Relaxed structures from a DFT study of interstitial Ar in MoO3 (Pnma)

They can include metastable forms and reference structures, such as a clean host or a free molecule. Learned potentials proposed many of the starting structures, and made any amorphous part.

A periodic cell (ArMo32O96), relaxed in r2SCAN+rVV10 with forces of up to 0.15 eV/Å left:
129
Lattice="0 7.3568 -7.8071 0 -7.3568 -7.8071 -13.7642 0 0" pbc="T T T"
Mo -5.309 0.931 -13.96
O -1.385 -0.93 -13.777
O -3.654 0.894 -13.809
O -12.674 0.858 -13.674
O -5.89 -0.887 -13.644
O -7.708 0.989 -13.587
O -9.896 -0.891 -13.454
Mo -8.238 -0.879 -13.326
Mo -1.554 -0.925 -12.053
Mo -1.533 2.751 -12.06
O -3.191 2.75 -11.893
O -1.024 -2.767 -11.767
O -5.579 -2.735 -11.783
O -12.964 -0.929 -11.775
O -3.208 -0.919 -11.848
O -5.511 0.935 -11.763
O -0.997 0.91 -11.756
O -12.918 2.754 -11.765
O -10.761 -2.751 -11.551
O -7.975 -0.88 -11.606
O -10.772 0.887 -11.643
Mo -12.424 -2.758 -11.459
Mo -12.427 0.909 -11.461
O -7.457 2.766 -11.454
Mo -5.325 -2.733 -10.063
Mo -5.282 0.932 -10.04
Mo -5.274 4.616 -10.034
O -1.332 -4.603 -9.89
O -3.667 -2.762 -9.913
O -1.325 -0.93 -9.875
O -3.625 0.89 -9.89
O -1.34 2.731 -9.881
O -3.617 4.631 -9.861
O -12.729 -2.756 -9.75
O -9.77 2.782 -9.754
O -5.861 -4.569 -9.744
O -7.668 -2.721 -9.749
O -5.839 -0.902 -9.742
O -12.633 0.899 -9.733
O -7.628 0.94 -9.696
O -12.743 4.587 -9.715
O -7.608 4.621 -9.709
O -9.809 -4.607 -9.608
O -9.849 -0.842 -9.641
O -5.736 2.777 -9.649
Mo -8.151 -4.565 -9.411
Mo -8.201 -0.891 -9.432
Mo -8.138 2.783 -9.418
Mo -1.521 -4.617 -8.165
Mo -1.557 -0.924 -8.154
Mo -1.606 2.721 -8.159
Mo -1.627 6.387 -8.161
O -3.176 -4.607 -7.951
O -3.215 -0.922 -7.97
O -3.261 2.709 -7.987
O -1.033 -6.479 -7.868
O -5.559 -6.412 -7.871
O -13.008 -4.618 -7.892
O -5.532 -2.726 -7.878
O -10.876 -2.531 -7.85
O -5.559 0.919 -7.869
O -12.982 2.73 -7.86
O -5.575 4.654 -7.868
O -3.283 6.457 -7.942
O -1.021 -2.765 -7.843
O -13.037 -0.908 -7.845
O -1.035 0.907 -7.841
O -1.137 4.543 -7.835
O -10.833 4.615 -7.762
O -13.237 6.318 -7.834
O -7.957 -4.531 -7.684
O -8.01 -0.928 -7.698
O -10.774 0.899 -7.712
O -8.049 2.792 -7.682
O -8.056 6.499 -7.696
Mo -12.555 -6.601 -7.604
Mo -12.505 -2.759 -7.57
Mo -12.483 4.553 -7.551
Mo -12.431 0.898 -7.549
Ar -10.472 -4.999 -7.032
Mo -5.283 -2.715 -6.16
Mo -5.338 0.955 -6.147
Mo -5.361 4.625 -6.144
O -1.296 -4.62 -5.973
O -3.625 -2.715 -6.008
O -1.332 -0.922 -5.975
O -3.682 0.961 -5.986
O -1.337 2.733 -5.982
O -3.704 4.601 -5.983
O -5.9 2.79 -5.859
O -5.766 -4.569 -5.845
O -12.607 -2.772 -5.827
O -7.578 -2.725 -5.79
O -5.835 -0.886 -5.838
O -12.641 0.909 -5.82
O -7.715 0.949 -5.847
O -12.647 4.57 -5.816
O -7.727 4.637 -5.834
O -9.856 -0.953 -5.666
O -9.918 2.788 -5.679
Mo -8.199 -0.885 -5.528
Mo -8.258 2.793 -5.527
Mo -7.996 -4.524 -5.281
O -9.597 -4.341 -4.898
Mo -1.561 -0.916 -4.254
Mo -1.554 2.758 -4.257
O -3.219 -0.898 -4.083
O -3.209 2.768 -4.076
O -1.024 -2.764 -3.958
O -5.477 -2.735 -3.951
O -12.999 -0.908 -3.954
O -5.573 0.959 -3.977
O -12.954 2.752 -3.96
O -1.03 0.917 -3.945
O -7.928 -0.887 -3.813
O -10.771 0.921 -3.782
O -7.998 2.785 -3.812
O -10.81 -2.604 -3.702
Mo -12.431 0.923 -3.659
Mo -12.46 -2.736 -3.626
Mo -5.33 0.943 -2.255
O -1.404 -0.949 -2.074
O -3.672 0.951 -2.099
O -9.796 -0.95 -1.924
O -5.831 -0.893 -1.94
O -12.705 0.907 -1.937
O -7.644 0.944 -1.921
Mo -8.165 -0.899 -1.633
O -11.059 0.067 -0.071

A periodic cell (ArMo32O96, charge +2), relaxed in r2SCAN+rVV10 with forces of up to 0.84 eV/Å left:
129
Lattice="0 7.3568 -7.8071 0 -7.3568 -7.8071 -13.7642 0 0" pbc="T T T"
Mo -5.359 0.915 -13.931
O -3.697 0.915 -13.787
O -1.296 -0.942 -13.744
O -12.526 0.911 -13.699
O -5.88 -0.928 -13.621
O -7.741 0.917 -13.57
O -9.835 -1.082 -13.368
Mo -8.173 -0.962 -13.255
Mo -1.506 -0.926 -12.006
Mo -1.506 2.75 -12.006
O -5.569 -2.76 -11.751
O -12.854 -0.911 -11.758
O -3.153 -0.909 -11.83
O -5.591 0.917 -11.753
O -12.855 2.733 -11.751
O -3.154 2.732 -11.834
O -0.964 -2.76 -11.693
O -10.685 0.913 -11.654
O -0.922 0.912 -11.747
O -10.702 -2.804 -11.545
O -7.935 -0.932 -11.542
Mo -12.334 0.911 -11.488
O -7.925 2.766 -11.539
Mo -12.352 -2.77 -11.407
Mo -5.35 -2.753 -10.03
Mo -5.355 0.916 -10.031
Mo -5.348 4.584 -10.029
O -3.689 -2.75 -9.866
O -3.694 0.913 -9.891
O -3.687 4.578 -9.863
O -1.321 -4.603 -9.794
O -1.254 -0.897 -9.828
O -1.26 2.717 -9.829
O -5.884 -4.597 -9.722
O -12.604 -2.76 -9.678
O -7.684 -2.752 -9.713
O -5.88 -0.919 -9.709
O -12.541 0.907 -9.716
O -7.716 0.917 -9.692
O -5.876 2.75 -9.703
O -12.611 4.591 -9.679
O -7.678 4.585 -9.711
O -9.858 -4.568 -9.591
O -9.898 -0.929 -9.605
O -9.895 2.764 -9.605
Mo -8.199 -4.583 -9.4
Mo -8.238 -0.923 -9.401
Mo -8.236 2.757 -9.399
Mo -1.591 -4.514 -8.08
Mo -1.537 -0.888 -8.106
Mo -1.541 2.71 -8.107
Mo -1.59 6.338 -8.082
O -3.187 -0.871 -7.964
O -3.19 2.694 -7.962
O -3.24 -4.563 -7.93
O -3.239 6.393 -7.929
O -5.602 -6.444 -7.843
O -0.988 -6.444 -7.763
O -13.002 -4.582 -7.806
O -5.571 -2.755 -7.847
O -1.014 -2.726 -7.797
O -12.831 -0.906 -7.823
O -5.577 0.912 -7.848
O -0.933 0.912 -7.793
O -12.834 2.729 -7.831
O -1.021 4.546 -7.798
O -5.573 4.591 -7.847
O -13.015 6.402 -7.797
O -8.001 -4.576 -7.669
O -10.703 -2.834 -7.661
O -8.04 -0.936 -7.675
Mo -12.285 0.914 -7.742
O -10.636 0.92 -7.741
O -8.041 2.766 -7.673
O -10.708 4.667 -7.664
O -8 6.412 -7.668
Mo -12.801 -6.444 -7.599
Mo -12.352 -2.759 -7.517
Mo -12.357 4.585 -7.516
Ar -10.096 -6.42 -7.272
Mo -5.348 -2.748 -6.127
Mo -5.348 0.915 -6.128
Mo -5.351 4.58 -6.126
O -3.687 -2.746 -5.959
O -3.688 0.914 -5.963
O -3.69 4.572 -5.959
O -1.292 -4.595 -5.937
O -1.283 -0.921 -5.926
O -12.552 0.914 -5.875
O -1.28 2.743 -5.925
O -5.878 -4.598 -5.82
O -12.594 -2.761 -5.796
O -7.656 -2.739 -5.793
O -5.879 -0.916 -5.811
O -7.715 0.915 -5.822
O -5.883 2.747 -5.817
O -12.595 4.573 -5.795
O -7.661 4.571 -5.793
O -9.906 -0.92 -5.679
O -9.908 2.744 -5.68
O -9.83 -4.431 -5.548
Mo -8.242 -0.915 -5.502
Mo -8.244 2.744 -5.503
Mo -8.168 -4.561 -5.444
Mo -1.518 -0.936 -4.199
Mo -1.515 2.761 -4.199
O -12.898 -0.942 -3.95
O -3.166 -0.919 -4.025
Mo -12.399 0.91 -4.038
O -3.163 2.747 -4.025
O -5.564 -2.771 -3.943
O -0.968 -2.772 -3.888
O -5.576 0.918 -3.945
O -0.944 0.912 -3.909
O -12.895 2.762 -3.94
O -8.02 -0.913 -3.782
O -10.769 0.907 -3.778
O -8.021 2.743 -3.783
O -10.705 -2.722 -3.734
Mo -12.354 -2.764 -3.6
Mo -5.362 0.917 -2.222
O -1.322 -0.931 -1.988
O -12.858 0.904 -2.042
O -3.703 0.916 -2.041
O -5.882 -0.928 -1.92
O -7.701 0.916 -1.885
O -9.855 -0.965 -1.781
Mo -8.196 -0.94 -1.591
O -11.635 0.897 -1.29

A periodic cell (ArMo32O96, charge -2), relaxed in r2SCAN+rVV10 with forces of up to 0.20 eV/Å left:
129
Lattice="0 7.3568 -7.8071 0 -7.3568 -7.8071 -13.7642 0 0" pbc="T T T"
Mo -5.263 0.904 -13.834
O -5.885 -0.907 -13.667
O -1.223 -0.913 -13.72
O -3.603 0.916 -13.694
O -9.859 -0.864 -13.585
O -12.596 0.903 -13.561
O -7.656 0.967 -13.608
Mo -8.21 -0.904 -13.375
Mo -1.457 -0.914 -11.997
Mo -1.481 2.76 -11.987
O -5.52 -2.746 -11.764
O -3.114 -0.922 -11.834
O -3.133 2.758 -11.786
O -0.916 -2.754 -11.692
O -10.735 -2.336 -11.698
O -5.582 0.88 -11.732
O -0.954 0.929 -11.681
O -12.895 2.759 -11.685
O -12.965 -0.899 -11.648
O -8.065 -0.891 -11.636
O -10.694 0.928 -11.602
O -8.067 2.761 -11.48
Mo -12.334 -2.726 -11.44
Mo -12.349 0.923 -11.414
Mo -9.051 -4.598 -9.951
Mo -5.232 -2.761 -9.988
O -8.199 -2.84 -9.856
O -3.576 -2.649 -9.904
Mo -5.415 0.883 -9.94
Mo -5.414 4.632 -9.937
O -5.622 -4.6 -9.829
O -1.173 -4.594 -9.813
O -6.01 -0.997 -9.768
O -1.259 -0.92 -9.812
O -3.752 0.85 -9.814
O -5.918 2.758 -9.766
O -1.241 2.762 -9.819
O -3.751 4.664 -9.814
O -12.469 -2.774 -9.684
O -12.538 0.939 -9.663
O -7.746 0.918 -9.688
O -12.539 4.58 -9.663
O -7.747 4.599 -9.684
O -9.979 -0.738 -9.576
Mo -8.333 -0.974 -9.472
O -9.918 2.757 -9.536
Mo -8.254 2.758 -9.398
O -9.923 -4.596 -8.514
Mo -1.43 -4.596 -8.095
Mo -1.457 -0.915 -8.086
Mo -1.486 2.76 -8.095
Mo -1.457 6.434 -8.086
O -3.09 -4.596 -7.958
Ar -7.372 -4.598 -7.89
O -3.108 -0.943 -7.88
O -3.141 2.759 -7.945
O -3.108 6.458 -7.88
O -5.436 -6.441 -7.823
O -0.906 -6.432 -7.8
O -12.797 -4.596 -7.752
O -5.438 -2.753 -7.824
O -0.905 -2.761 -7.795
O -8.026 -1.036 -7.753
O -12.917 -0.9 -7.798
O -5.587 0.88 -7.839
O -0.959 0.927 -7.797
O -12.888 2.759 -7.776
O -5.585 4.636 -7.839
O -0.958 4.593 -7.793
O -12.917 6.418 -7.8
O -8.026 6.557 -7.754
O -7.981 2.755 -7.673
O -10.7 -6.659 -7.6
O -10.701 -2.534 -7.599
O -10.673 0.938 -7.607
O -10.674 4.58 -7.606
Mo -12.346 -6.47 -7.493
Mo -12.346 -2.724 -7.492
Mo -12.335 0.927 -7.514
Mo -12.335 4.591 -7.514
Mo -5.318 0.916 -6.061
Mo -5.317 4.599 -6.06
Mo -5.264 -2.744 -6.027
O -3.654 0.927 -5.975
O -3.653 4.587 -5.974
O -1.255 -4.6 -5.909
O -3.604 -2.757 -5.888
O -5.887 -0.934 -5.857
O -1.222 -0.919 -5.913
O -7.723 0.882 -5.874
O -5.87 2.757 -5.901
O -1.252 2.756 -5.928
O -7.722 4.634 -5.879
O -5.83 -4.598 -5.773
O -7.657 -2.808 -5.804
O -12.596 -2.74 -5.752
O -9.859 -0.975 -5.777
O -12.605 0.906 -5.778
O -12.606 4.614 -5.778
O -9.777 -4.6 -5.744
O -9.874 2.76 -5.69
Mo -8.211 -0.936 -5.567
Mo -8.206 2.758 -5.636
Mo -8.146 -4.599 -5.382
Mo -1.456 -0.922 -4.189
Mo -1.418 2.759 -4.196
O -3.113 -0.916 -4.028
O -5.519 0.904 -3.957
O -3.071 2.756 -3.977
O -0.954 -2.766 -3.878
O -5.582 -2.721 -3.922
O -10.736 0.496 -3.89
O -0.915 0.918 -3.879
O -12.876 2.76 -3.937
O -7.848 2.761 -3.938
O -10.694 -2.764 -3.794
O -8.065 -0.953 -3.827
O -12.964 -0.938 -3.839
Mo -12.35 -2.762 -3.607
Mo -12.334 0.89 -3.632
O -10.377 2.757 -3.179
Mo -5.23 0.918 -2.181
O -3.573 0.807 -2.098
O -8.203 1.001 -2.052
O -1.26 -0.924 -2.005
O -6.01 -0.845 -1.958
O -12.468 0.94 -1.877
O -9.98 -1.103 -1.767
Mo -8.334 -0.865 -1.665

A periodic cell (ArMo32O96, charge -1, atomic moments summing to 0.9 μB), relaxed in r2SCAN+rVV10 with forces of up to 0.21 eV/Å left:
129
Lattice="0 7.3568 -7.8071 0 -7.3568 -7.8071 -13.7642 0 0" pbc="T T T"
Mo -5.262 0.904 -13.858
O -5.874 -0.906 -13.654
O -1.221 -0.913 -13.723
O -3.604 0.914 -13.703
O -9.859 -0.866 -13.577
O -12.606 0.9 -13.556
O -7.653 0.968 -13.605
Mo -8.21 -0.905 -13.369
Mo -1.459 -0.913 -12
Mo -1.488 2.76 -11.992
O -5.525 -2.746 -11.766
O -3.115 -0.922 -11.842
O -3.138 2.758 -11.792
O -0.91 -2.756 -11.691
O -10.743 -2.341 -11.689
O -12.959 -0.896 -11.661
O -5.587 0.881 -11.735
O -0.951 0.93 -11.68
O -12.885 2.759 -11.703
O -8.062 -0.892 -11.632
O -10.705 0.926 -11.594
O -8.071 2.76 -11.477
Mo -12.338 -2.728 -11.417
Mo -12.358 0.923 -11.39
Mo -5.237 -2.76 -10.011
Mo -5.418 0.883 -9.965
Mo -5.418 4.632 -9.963
Mo -9.041 -4.598 -9.947
O -8.187 -2.839 -9.852
O -3.582 -2.647 -9.913
O -5.622 -4.6 -9.818
O -1.169 -4.594 -9.818
O -6.001 -0.996 -9.758
O -1.258 -0.919 -9.816
O -3.757 0.848 -9.822
O -5.91 2.757 -9.758
O -1.238 2.761 -9.822
O -3.756 4.667 -9.821
O -12.476 -2.772 -9.679
O -12.548 0.939 -9.658
O -7.742 0.918 -9.687
O -12.549 4.581 -9.658
O -7.742 4.599 -9.683
O -9.981 -0.741 -9.566
Mo -8.334 -0.975 -9.466
O -9.919 2.757 -9.523
Mo -8.254 2.758 -9.394
O -9.924 -4.597 -8.516
Mo -1.434 -4.596 -8.101
Mo -1.459 -0.914 -8.09
Mo -1.489 2.76 -8.1
Mo -1.459 6.434 -8.09
O -3.092 -4.596 -7.97
O -3.144 2.759 -7.955
Ar -7.375 -4.598 -7.882
O -3.11 -0.943 -7.888
O -3.11 6.457 -7.888
O -5.439 -6.442 -7.826
O -0.902 -6.432 -7.8
O -12.785 -4.596 -7.764
O -5.44 -2.753 -7.826
O -0.901 -2.761 -7.796
O -12.907 -0.899 -7.815
O -5.587 0.878 -7.84
O -0.953 0.928 -7.796
O -12.875 2.76 -7.789
O -5.586 4.637 -7.84
O -0.953 4.592 -7.792
O -12.906 6.419 -7.815
O -8.023 -1.036 -7.748
O -7.97 2.755 -7.672
O -8.023 6.556 -7.748
O -10.707 -6.65 -7.588
O -10.707 -2.541 -7.589
O -10.682 0.937 -7.599
O -10.682 4.581 -7.598
Mo -12.352 -6.468 -7.471
Mo -12.352 -2.724 -7.47
Mo -12.341 0.926 -7.489
Mo -12.342 4.593 -7.489
Mo -5.263 -2.745 -6.051
Mo -5.319 0.915 -6.084
Mo -5.318 4.6 -6.084
O -3.655 0.925 -5.982
O -3.654 4.59 -5.981
O -1.258 -4.6 -5.914
O -3.604 -2.754 -5.897
O -1.221 -0.92 -5.916
O -7.714 0.88 -5.873
O -5.857 2.757 -5.891
O -1.249 2.757 -5.931
O -7.713 4.635 -5.878
O -5.813 -4.599 -5.764
O -7.653 -2.81 -5.8
O -9.86 -0.973 -5.77
O -5.875 -0.936 -5.846
O -12.615 0.901 -5.772
O -12.615 4.621 -5.772
O -9.785 -4.599 -5.736
O -12.606 -2.737 -5.748
O -9.868 2.759 -5.687
Mo -8.211 -0.937 -5.561
Mo -8.2 2.758 -5.634
Mo -8.154 -4.599 -5.379
Mo -1.459 -0.922 -4.193
Mo -1.424 2.76 -4.2
O -3.115 -0.916 -4.035
O -5.525 0.903 -3.959
O -12.857 2.76 -3.952
O -3.076 2.757 -3.986
O -0.952 -2.767 -3.877
O -5.588 -2.723 -3.926
O -12.959 -0.94 -3.854
O -10.743 0.501 -3.882
O -0.909 0.919 -3.879
O -7.838 2.76 -3.938
O -10.705 -2.761 -3.786
O -8.063 -0.952 -3.823
Mo -12.358 -2.761 -3.583
Mo -12.338 0.891 -3.61
O -10.361 2.757 -3.182
Mo -5.236 0.918 -2.204
O -3.58 0.805 -2.106
O -1.258 -0.924 -2.009
O -8.19 0.999 -2.047
O -6.001 -0.845 -1.948
O -12.475 0.938 -1.872
O -9.982 -1.099 -1.757
Mo -8.335 -0.866 -1.658

A periodic cell (ArMo32O96, charge +1, atomic moments summing to 0.9 μB), relaxed in r2SCAN+rVV10 with forces of up to 0.84 eV/Å left:
129
Lattice="0 7.3568 -7.8071 0 -7.3568 -7.8071 -13.7642 0 0" pbc="T T T"
Mo -5.353 0.915 -13.927
O -3.694 0.915 -13.779
O -1.31 -0.937 -13.74
O -12.536 0.912 -13.701
O -5.868 -0.93 -13.618
O -7.729 0.915 -13.57
O -9.824 -1.094 -13.364
Mo -8.166 -0.964 -13.256
Mo -1.5 -0.925 -12.003
Mo -1.5 2.751 -12.003
O -3.151 -0.906 -11.815
O -5.585 0.917 -11.751
O -3.151 2.731 -11.817
O -5.562 -2.761 -11.748
O -0.986 -2.761 -11.695
O -12.883 -0.922 -11.725
O -10.68 0.913 -11.678
O -0.929 0.913 -11.747
O -12.883 2.746 -11.722
O -10.705 -2.808 -11.548
O -7.922 -0.934 -11.541
Mo -12.332 0.912 -11.527
O -7.918 2.765 -11.541
Mo -12.359 -2.776 -11.425
Mo -5.343 -2.754 -10.026
Mo -5.348 0.915 -10.027
Mo -5.341 4.585 -10.026
O -3.684 -2.748 -9.858
O -3.69 0.913 -9.884
O -3.682 4.578 -9.857
O -1.338 -4.601 -9.797
O -1.258 -0.897 -9.826
O -1.261 2.719 -9.828
O -5.875 -4.597 -9.719
O -12.611 -2.78 -9.683
O -7.676 -2.754 -9.712
O -5.872 -0.92 -9.706
O -12.522 0.91 -9.735
O -7.711 0.916 -9.695
O -5.869 2.75 -9.702
O -12.613 4.611 -9.684
O -7.673 4.585 -9.711
O -9.851 -4.569 -9.585
O -9.889 -0.935 -9.614
O -9.887 2.767 -9.612
Mo -8.196 -4.585 -9.399
Mo -8.234 -0.924 -9.402
Mo -8.232 2.756 -9.401
Mo -1.591 -4.517 -8.083
Mo -1.52 -0.885 -8.105
Mo -1.521 2.709 -8.106
Mo -1.591 6.342 -8.085
O -3.174 -0.861 -7.952
O -3.176 2.684 -7.952
O -3.244 -4.573 -7.918
O -3.244 6.403 -7.917
O -5.597 -6.443 -7.839
O -1.011 -6.444 -7.765
O -13.042 -4.582 -7.795
O -5.567 -2.755 -7.845
O -1.041 -2.729 -7.794
O -12.865 -0.938 -7.803
Mo -12.259 0.913 -7.803
O -10.609 0.916 -7.751
O -5.575 0.914 -7.847
O -0.923 0.912 -7.796
O -12.869 2.764 -7.808
O -5.566 4.588 -7.844
O -1.046 4.553 -7.796
O -13.048 6.405 -7.791
O -7.992 -4.578 -7.667
O -10.711 -2.816 -7.673
O -8.034 -0.936 -7.675
O -8.033 2.766 -7.674
O -10.714 4.643 -7.673
O -7.992 6.408 -7.667
Mo -12.813 -6.444 -7.617
Mo -12.365 -2.744 -7.53
Mo -12.368 4.569 -7.529
Ar -10.094 -6.443 -7.268
Mo -5.341 -2.748 -6.124
Mo -5.344 0.915 -6.125
Mo -5.342 4.579 -6.123
O -3.682 -2.742 -5.956
O -3.687 0.914 -5.959
O -3.682 4.569 -5.955
O -1.307 -4.596 -5.933
O -1.29 -0.918 -5.925
O -12.537 0.915 -5.888
O -1.29 2.744 -5.924
O -5.868 -4.597 -5.816
O -12.594 -2.788 -5.789
O -7.649 -2.74 -5.793
O -5.874 -0.916 -5.81
O -7.711 0.915 -5.821
O -5.876 2.746 -5.813
O -12.595 4.607 -5.788
O -7.651 4.57 -5.793
O -9.898 -0.928 -5.677
O -9.899 2.755 -5.679
O -9.822 -4.431 -5.555
Mo -8.239 -0.915 -5.502
Mo -8.241 2.745 -5.503
Mo -8.164 -4.562 -5.448
Mo -1.513 -0.933 -4.2
Mo -1.512 2.761 -4.2
Mo -12.401 0.912 -4.089
O -3.166 -0.913 -4.019
O -3.165 2.741 -4.019
O -5.559 -2.768 -3.941
O -0.988 -2.769 -3.888
O -12.926 -0.943 -3.945
O -5.575 0.917 -3.942
O -0.954 0.913 -3.911
O -12.925 2.767 -3.938
O -8.012 -0.914 -3.78
O -10.772 0.911 -3.796
O -8.013 2.743 -3.78
O -10.706 -2.72 -3.74
Mo -12.36 -2.756 -3.618
Mo -5.357 0.916 -2.219
O -1.339 -0.93 -1.991
O -12.879 0.909 -2.028
O -3.7 0.914 -2.04
O -5.875 -0.929 -1.915
O -7.694 0.915 -1.882
O -9.85 -0.962 -1.779
Mo -8.194 -0.941 -1.592
O -11.644 0.907 -1.291

A periodic cell (ArMo32O96, charge +1, atomic moments summing to 0.9 μB), relaxed in r2SCAN+rVV10 with forces of up to 0.36 eV/Å left:
129
Lattice="0 7.3568 -7.8071 0 -7.3568 -7.8071 -13.7642 0 0" pbc="T T T"
Mo -5.457 0.934 -13.967
O -3.803 0.986 -13.81
O -5.968 -0.926 -13.662
O -1.019 -0.886 -13.721
O -7.809 0.913 -13.62
O -12.435 0.956 -13.571
O -10 -0.901 -13.509
Mo -8.348 -0.924 -13.331
O -3.019 -0.938 -11.973
Mo -1.356 -0.895 -12.018
Mo -1.351 2.791 -12.021
O -5.684 -2.771 -11.822
O -3.011 2.776 -11.839
O -0.831 -2.733 -11.69
O -12.77 -0.889 -11.684
O -5.604 0.924 -11.747
O -0.844 0.954 -11.708
O -12.79 2.793 -11.705
O -10.579 -2.741 -11.588
O -8.14 -0.95 -11.602
O -8.334 2.762 -11.618
O -10.59 0.92 -11.54
Mo -12.233 -2.732 -11.395
Mo -12.25 0.945 -11.393
Mo -5.462 -2.771 -10.092
Mo -5.281 0.849 -10.041
Mo -5.877 4.37 -9.993
Ar -3.406 5.061 -9.988
O -3.808 -2.699 -9.928
O -1.191 -0.889 -9.85
O -3.647 0.577 -9.943
O -6.555 2.586 -9.854
O -5.933 -4.631 -9.792
O -1.126 -4.583 -9.839
O -7.762 -2.796 -9.772
O -6.02 -0.904 -9.774
O -1.144 2.811 -9.831
O -7.842 4.556 -9.761
O -12.445 -2.745 -9.669
O -8.279 0.865 -9.724
O -12.49 0.959 -9.672
O -4.642 2.907 -9.739
O -12.46 4.643 -9.673
O -9.979 -4.567 -9.602
O -10.089 -1.161 -9.567
O -10.279 2.886 -9.629
Mo -8.323 -4.601 -9.446
Mo -8.441 -0.998 -9.442
Mo -8.633 2.66 -9.428
Mo -1.364 -4.557 -8.116
Mo -1.345 -0.895 -8.116
Mo -1.31 2.794 -8.096
Mo -1.28 6.511 -8.067
O -3.024 -4.566 -7.967
O -5.692 -6.451 -7.881
O -5.649 -2.78 -7.909
O -2.992 -0.93 -7.859
O -5.677 0.943 -7.942
O -2.965 2.81 -7.887
O -5.67 4.575 -7.918
O -0.784 -6.371 -7.775
O -12.748 -4.564 -7.795
O -0.818 -2.732 -7.825
O -12.759 -0.893 -7.83
O -0.812 0.948 -7.815
O -12.754 2.788 -7.791
O -0.796 4.64 -7.808
O -12.755 6.48 -7.801
O -2.928 6.516 -7.793
O -10.556 -6.431 -7.675
O -8.079 -4.613 -7.726
O -8.141 -0.983 -7.725
O -10.573 0.923 -7.699
O -8.334 2.771 -7.724
O -8.125 6.434 -7.726
O -10.575 -2.755 -7.6
O -10.574 4.648 -7.63
Mo -12.211 -6.396 -7.488
Mo -12.233 -2.733 -7.484
Mo -12.231 0.937 -7.5
Mo -12.233 4.632 -7.484
Mo -5.496 -2.766 -6.189
Mo -5.471 0.927 -6.193
Mo -5.456 4.599 -6.155
O -0.992 -0.882 -5.977
O -3.822 0.969 -6.033
O -3.805 4.581 -6.003
O -1.149 -4.546 -5.938
O -3.851 -2.769 -5.92
O -5.99 -0.921 -5.877
O -7.825 0.922 -5.879
O -6.005 2.759 -5.887
O -1.116 2.795 -5.921
O -7.82 4.594 -5.857
O -10.029 -4.611 -5.814
O -6.02 -4.596 -5.827
O -7.806 -2.769 -5.822
O -12.501 -2.716 -5.765
O -12.427 0.94 -5.776
O -12.475 4.638 -5.766
O -10.009 -0.901 -5.709
Mo -8.355 -0.913 -5.55
O -10.035 2.763 -5.646
Mo -8.389 -4.606 -5.544
Mo -8.375 2.761 -5.537
Mo -1.28 -0.843 -4.272
O -2.943 -0.73 -4.225
Mo -1.355 2.796 -4.199
O -5.677 0.882 -4.002
O -3.014 2.752 -4.033
O -5.735 -2.82 -3.879
O -0.863 -2.703 -3.897
O -12.759 -0.879 -3.885
O -0.767 0.97 -3.909
O -12.748 2.791 -3.904
O -10.594 -2.724 -3.792
O -8.126 -0.924 -3.823
O -8.096 2.741 -3.823
O -10.557 0.938 -3.741
Mo -12.247 -2.727 -3.591
Mo -12.215 0.96 -3.58
Mo -5.472 0.847 -2.272
O -3.819 0.794 -2.089
O -6.037 -1.002 -1.962
O -1.156 -0.84 -2.003
O -7.807 0.908 -1.958
O -12.446 0.965 -1.859
O -10.007 -0.924 -1.815
Mo -8.354 -0.89 -1.639
